Simulation summary

When Ag substituting for Ni (site 1 of 3) in CrNi7 [P-6m2] (1 in 21) is calculated with SCAN+rVV10 (remark: doubtful), the total magnetic moment per cell is 21.01 Bohr magnetons. We ran hybrid DFT (HSE06) on a (100)-oriented surface of Sn₂Ge₃C [Imm2] (d_slab = 3.9 Å) and found that its E_vac − E_VBM is 4.94 eV. We ran DFT (r2SCAN) on a (001)-oriented surface of BiAsS₃ [Pnma] (d_slab = 13.0 Å) and found that its electron affinity χ is 4.57 eV. When the (110) surface of Sc2AgGa [P4/mmm] (9.3 Å film) is calculated with r2SCAN+SOC, the calculated band-gap energy is 0.00 eV. When Pd₄AuSnAs₂ [Immm] is calculated with rev-vdW-DF2 (remark: doubtful: it includes the strain energy of another functional's geometry), the excess enthalpy over a mechanical mixture of Immm Au₅SnAs₂ and Immm Pd₅SnAs₂ is 0.169 meV/atom. When Sr2ZnAsSb [Cmc21] is calculated with DFT (PBEsol), the formation enthalpy is -0.89 eV/atom. When Sn₃InGe₁₁C₃ [P1] (dopants far apart) is calculated with OFR2, the electronic density of states near the Fermi level (within about 0.4 eV) is 0.141 states/eV per atom. We ran r2SCAN+SOC on Sr2CdSb2 [Cmc21] (remark: doubtful: it includes the strain energy of another functional's geometry) and found that its formation enthalpy is -1.04 eV/atom. We ran BEEF-vdW on a (10-10)-oriented surface of HfCu₂Al [P6₃/mmc] (d_slab = 10.8 Å) (remark: doubtful: it includes the strain energy of another functional's geometry) and found that its surface energy σ is 2.25 J/m². When a (001)-oriented surface of Co₄Ni₅ [I4/mmm] (d_slab = 3.5 Å) is calculated with MACE-MPA-0 (machine-learned potential), the surface energy σ is 2.33 J/m². We ran hybrid DFT (HSE06) on TiMnGaC [P6₃mc] and found that its calculated band-gap energy is 0.00 eV. We ran rev-vdW-DF2 on L12 CoPt₃ and found that its electronic density of states near the Fermi level (within about 0.4 eV) is 1.334 states/eV per atom, its electron spin polarization in an energy window around E_F is -43.30 % and its largest atomic spin magnetic moment is 1.825 Bohr magnetons. Experimentally, it has an ordered moment of 1.64 μB (for Co, polarized neutron diffraction).